Simulation summary

La4CoCu3 (Pm) by r²SCAN+rVV10 => B0 52 GPa
plutonium germanide (PuGe3) (#221), dilute Ga impurity by r2SCAN => enthalpy of dissolution per Ga atom -0.35 eV, heat of solution of gallium at its solubility limit -0.11 eV, volume change per Ga solute atom 0.1 Å3, heat of solution at saturation minus that from the element 0.24 eV
scandium magnesium boride (ScMgB) (#164) by r²SCAN+rVV10 => shear modulus μ 58 GPa, Young's modulus E 140 GPa
Ba2AuBi (Fm-3m), (331) surface by r2SCAN => surface energy per unit area 0.46 J m-2
Mn5Ga (Cmmm), (010) surface by RPBE (remark: relaxed again to a c axis 7% shorter than its try's) => DFT-RPBE adsorption energy E_ads of O -1.15 eV
mercury beryllium telluride (HgBe2Te3) (#9) by r²SCAN+rVV10 => volume per atom 25.8 Å3/atom
AlF3 (Cmcm), interstitial Ag by the study of a defect (r²SCAN, against HSE06's band edges) => defect formation enthalpy at mid-gap EF under the growth conditions most favourable to the defect 1.12 eV, formation energy of the interstitial with the Fermi level at midgap, referenced to the pure element 1.12 eV
indium chromium chloride (InCrCl6) (#5) by HSE06 => calculated direct gap Eg^dir 4.30 eV
cadmium zinc sulfide (Cd3ZnS4) (#215) by r²SCANh => volume per atom 23.8 Å3/atom
Cs-Ga-Bi compound CsGaBi (#129) by r²SCAN+rVV10 => volume per atom 37.6 Å3/atom
COS (#160) by r²SCAN+rVV10 => B0 8 GPa
NdPtSi (I41md) by r2SCAN => shear modulus μ 43 GPa, Young's modulus E 115 GPa
indium titanium oxide (In2Ti2O7) (#12) by r²SCAN+rVV10 => enthalpy of formation -2.66 eV atom⁻¹
vanadium molybdenum oxide (VMoO5) (#85) by r²SCAN+U+rVV10 => calculated direct gap Eg^dir 1.81 eV; vs observed: optical gap = 0.9 eV (direct allowed extrapolation, lower of two edges, photoacoustic spectroscopy)
NaB6 (Pm-3m), (100) surface by r2SCAN => surface energy per unit area 1.51 J m-2
Cu2SnSe2S(110) surface (#9) by r²SCAN+rVV10 => surface energy per unit area 0.52 J m-2
Ta-Cu compound TaCu (#129) by r²SCAN+rVV10 => net magnetization 0.00 μ_B/atom
Ti-Nb compound Ti3Nb13 (#221) by r2SCAN => shear modulus μ 20 GPa, Young's modulus E 57 GPa
Li16Fe8GaB7O32 (C2) by HSE06 => maximum atomic magnetic moment μ_max 3.80 μ_B, saturation magnetization 0.00 T, E(lowest non-FM order) − E(FM) -8 meV per magnetic atom
MgCo4P12O36 (#1) by r2SCAN => B0 83 GPa
Ni-Cu-Al compound NiCuAl (#63), (130) facet, nonmagnetic calculation by RPBE => work function φ 4.22 eV
GaSe2 (C2/m) by r²SCAN+rVV10 => net magnetization 0.00 μ_B/atom
tantalum platinum selenide (Ta2Pt3Se8) (#55) by r²SCAN+rVV10 => net magnetization 0.00 μ_B/atom
YZrRu2 (P4/mmm), (110) surface by r2SCAN => work function φ 3.79 eV
SnO2 (Pbcn) by r2SCAN => volume per atom 12.0 Å3/atom; vs observed: SnO2 (P42/mnm): volume = 11.97 Å³/atom (diffraction)
calcium cerium germanide (CaCeGe2) (#63) by r²SCAN+rVV10 => volume per atom 24.8 Å3/atom
thallium strontium zinc chloride (Tl24SrZn7Cl40) (#119), (110) facet by r2SCAN => surface energy per unit area 0.15 J m-2
yttrium zirconium nitride (Y2Zr2N3) (#12) by r2SCAN => net magnetization 0.00 μ_B/atom
magnesium zinc telluride (Mg3ZnTe4) (#215) by HSE06 => net magnetization 0.00 μ_B/atom
CdZn3S4 (I-42m) by r2SCAN => ρ_calc 4.34 g/cm3, ΔE vs. competing phases 11 meV atom⁻¹, cohesive energy 3.09 eV atom⁻¹
Ruddlesden-Popper SrNdCoO4 (#107) by r²SCAN+U => enthalpy of formation -2.70 eV atom⁻¹
PtIn6Ge2O9 (Fm-3m) by r2SCAN => enthalpy of formation -1.63 eV atom⁻¹